Simulation summary

Crystal	Space group	Case	Functional	Remark	Result	experiment
WTeO$_{6}$	P4cc	pressurized to 2.5 GPa	GGA-PBEsol	-	lattice parameter a 5.213 Å; c-axis lattice parameter 7.622 Å; density ρ 6.534 g/cm^3; mean nearest-neighbor separation 1.870 Å; Te-site bond length averaged over the 5 nearest neighbours 1.899 Å	-
tantalum monophosphide	I4$_{1}$md	-	PET-OMat-S (machine-learned potential)	-	ΔE$_{f}$ -0.9 eV/atom	-
Sn$_{5}$GeSi$_{4}$	R3m	+2% (11-20) biaxial strain	r²SCAN	-	DOS within ~0.2 eV of E$_{F}$ 0.162 states/eV per atom	-
ScInO3	R-3	+0.5% biaxial strain in the (0001) plane	MACE-MPA-0 (machine-learned potential)	-	volume per atom 14 Å3/atom	-
In$_{2}$SeS	-	freestanding sheet	r²SCAN	-	calculated E$_{g}$ 2.1 eV	-
TiLaRbO$_{4}$	I4mm	-	r²SCAN+rVV10	doubtful: it includes the strain energy of another functional's geometry	ΔE$_{f}$ -3.2 eV/atom	-
ordered HgS0.25Se0.25Te0.5	P3m1	+2.4% uniaxial strain parallel to [0001]	PET-OMAD-S (machine-learned potential)	-	strain energy 3.257 meV per atom; axial stress under uniaxial loading (tensile positive) 1.400 GPa	-
hexagonal FeTe	P63/mmc	-	GGA-PBEsol	-	magnetization M 0.7 μ_B/atom	-
zinc-blende cadmium(II) selenide	F-43m	+1.5% (111) biaxial strain	PET-OMat-S (machine-learned potential)	-	volume per atom 30 Å3/atom	unstrained CdSe (P63mc): volume = 28.05 Å³/atom (diffraction)
Zn$_{2}$CdMgO$_{4}$	R3m	-	GGA-PBE	-	frequency of the lowest Γ-point optical mode (negative values denote imaginary frequencies) 45.01 cm^-1	-
1T-stannic selenide	-	-2.25% [0001] uniaxial strain, lateral dimensions fixed	PBE+D3(BJ)	-	frequency of the lowest Γ-point optical mode (negative values denote imaginary frequencies) 128.9 cm^-1	-
lanthanum orthotantalate	P2/c	under uniaxial strain of +1% in the [001] direction	WC	-	volume per atom 14 Å3/atom	unstrained LaTaO4 (Cmc21): volume = 13.63 Å³/atom (diffraction)
Zn4S3Se	R-3m	at 1.5 GPa	GGA-PBEsol	-	DOS within ~0.2 eV of E$_{F}$ 0.165 states/eV per atom	-
hcp gold	P6$_{3}$/mmc	+1.6% (11-20) biaxial strain	EAM (force field)	-	volume per atom 17 Å3/atom	unstrained Au (P63/mmc): volume = 17.77 Å³/atom (diffraction)
PbCaTe$_{2}$	P4/mmm	+0.8% (001) biaxial strain	GGA-PBE	-	strain energy 1.300 meV per atom; average of the two in-plane principal stresses (tension taken as positive) 0.767 GPa	-
AlRe$_{2}$B$_{2}$	Cmmm	-	r²SCAN	-	DOS within ~0.2 eV of E$_{F}$ 0.278 states/eV per atom	-
SrPb$_{2}$Cl$_{6}$	I4/mmm	-	GGA-PBE	-	ΔE$_{f}$ -1.5 eV/atom	-
Hg$_{2}$GeSe$_{4}$	Fmm2	-	PET-OMAD-S (machine-learned potential)	-	volume per atom 28 Å3/atom	Hg2GeSe4 (I-4): volume = 25.87 Å³/atom (150 K, diffraction)
purple plague (gold dialuminide)	-	under uniaxial strain of -0.75% in the [001] direction	EAM (force field)	-	volume per atom 20 Å3/atom	unstrained AuAl2 (Fm-3m): volume = 18.00 Å³/atom (diffraction)
Zn$_{4}$GeSiO$_{8}$	I-4	-	GGA-PBEsol	-	frequency of the lowest Γ-point optical mode (negative values denote imaginary frequencies) 93.04 cm^-1	-
A15 trimolybdenum silicide	-	-	SCAN	-	volume per atom 15 Å3/atom	volume = 14.64 Å³/atom (diffraction)
ditantalum pentoxide	Pmmn	-	r²SCAN	-	density ρ 7.558 g/cm^3; mean nearest-neighbor separation 1.919 Å; lattice parameter a 3.844 Å; b 13.04 Å; c-axis lattice parameter 3.873 Å; shortest Ta–X distance (X any atom) 1.886 Å	Ta2O5 (phase not stated): density = 7.93 g/cm³ (298 K)
SnCrYO$_{5}$	P-1	-	r²SCAN	-	magnetization M 0.0 μ_B/atom	-
GaAl$_{3}$P$_{4}$	P-43m	(111)-plane biaxial strain: +1.6%, cell clamped out of plane	GGA-PBE	-	hole eff. mass (directional harmonic avg.) 0.305 m_0; strain energy 6.323 meV per atom; average of the two in-plane principal stresses (tension taken as positive) 3.046 GPa	-